Simulation summary

Pb3ZrTi2O9 (Cmm2, #35)
functional: r2SCAN+rVV10
theoretical minimum vertical band gap: 3.285 eV

Ti3MoN2 (Imm2, #44), under uniaxial strain of +3% in the [001] direction
functional: r2SCAN
mean density of states in a window of roughly ±0.2 eV centred on EF: 0.670 states/eV per atom
E_strain: 6.629 meV per atom
uniaxial stress (+ tensile, − compressive): 6.039 GPa

CsBa2V3O10 (P4/mmm, #123)
functional: PBE+U
magnetic moment: 0.00 Bohr magnetons per atom

rock-salt ZrC (Fm-3m)
functional: PET-OMAD-S (machine-learned potential)
volume per atom: 12.7 Å^3/atom
measured: volume 12.98 Å³/atom (298 K, diffraction)

ordered Ge1.5Si1.5N4 (Pm, #6)
functional: PBEsol
theoretical minimum vertical band gap: 3.345 eV

Li2NaAs (Fm-3m, #225)
functional: LDA
theoretical bandgap: 1.03 eV

MnP-type PdGe
functional: RPBE
ΔHf: -0.43 eV per atom

GaAlO3 (R-3, #148), (0001) biaxial strain, ε = -1.5%
functional: PBE
lattice parameter a: 4.858 Å
lattice constant c: 13.53 Å
mass per unit volume: 5.214 g/cm^3
mean nearest-neighbour distance: 1.882 Å
shortest O–neighbor distance in the first coordination shell: 1.873 Å
maximum first-shell bond length around oxygen: 2.119 Å

SnO (Pmn21, #31)
functional: HSE06
theoretical minimum vertical band gap: 2.759 eV
measured: SnO (P4/nmm): smallest direct gap 2.5 eV

SnPbSSe (R3m, #160)
functional: PBE
volume per atom: 27.5 Å^3/atom

cubic spinel Ge3N4, under uniaxial strain of +3% in the [001] direction
functional: HSE06@PBE
theoretical minimum vertical band gap: 3.071 eV

BeHgS2 (R3m, #160)
functional: PBE
hole effective mass mh* harmonically averaged over directions: 0.343 m_e
Hill shear modulus: 27.22 GPa
E_VRH: 71.37 GPa
elastic modulus C11: 85.57 GPa
elastic modulus C12: 39.52 GPa

MnFeCoNi5 (Pmm2, #25), (001) biaxial strain, ε = +0.5%
functional: PBEsol
mean density of states in a window of roughly ±0.2 eV centred on EF: 0.834 states/eV per atom
spin polarisation near the Fermi level: -14.09 %
highest spin magnetic moment among all atomic sites: 3.105 Bohr magnetons
E_strain: 0.393 meV per atom
mean in-plane stress (negative in compression): 1.248 GPa

WMo3Se8 (Pmm2), +2.4% shear strain between [100] and [010]
functional: PBEsol0
theoretical bandgap: 1.89 eV

Cs2Se3 (Cmc21, #36)
functional: PBEsol
hole effective mass mh* harmonically averaged over directions: 1.590 m_e
Hill shear modulus: 7.18 GPa
E_VRH: 18.04 GPa
Poisson's ratio νH in the Hill approximation: 0.256
longitudinal sound speed in the polycrystalline material: 2.173 km/s

CoCuAl2 (P4mm)
functional: PBEsol
lattice parameter a: 3.111 Å
lattice constant c: 5.209 Å
mass per unit volume: 5.812 g/cm^3
mean nearest-neighbour distance: 2.444 Å

MgAlSe2I (P2/m, #10), shear strain of +1.8% between the [001] and [010] directions
functional: PBEsol
lowest ω_opt(Γ) (< 0 if imaginary): 38.91 cm⁻¹
⟨ε∞⟩: 6.639
polarization-averaged long-wavelength refractive index: 2.576

Ge2Si3 (R3m), +2.4% biaxial strain in the (0001) plane
functional: PBE
out-of-plane strain ε⊥ for the (0001) orientation: -0.824 %

Mg2CdO3 (C2/m, #12), +1.5% equibiaxial strain in (100), other strain components zero
functional: PBEsol
electron effective mass m*: 0.25 m_e

InGaAlP3 (P3m1, #156), shear strain of +1.5% between the [0001] and [11-20] directions
functional: PBE
remark: without LO-TO splitting
ω_max(Γ): 421 cm⁻¹

LiTi3O4 (Cmmm, #65), under an applied pressure of 20 GPa
functional: PBE+U
mean density of states in a window of roughly ±0.2 eV centred on EF: 0.331 states/eV per atom

Ru3Co5 (Pmm2, #25), +3% equibiaxial strain in (010), other strain components zero
functional: PBE
theoretical bandgap: 0.00 eV

SnSi3 (R3m), +4.5% biaxial strain in the (0001) plane, other dimensions held
functional: PBEsol
mean nearest-neighbour distance: 2.469 Å
shortest Si–neighbor distance in the first coordination shell: 2.371 Å
maximum first-shell bond length around silicon: 2.638 Å

Heusler MnFe2Al (Fm-3m), on the lattice of MnFe2Si
functional: PBEsol
remark: doubtful
mean density of states in a window of roughly ±0.2 eV centred on EF: 0.435 states/eV per atom
spin polarisation near the Fermi level: 83.88 %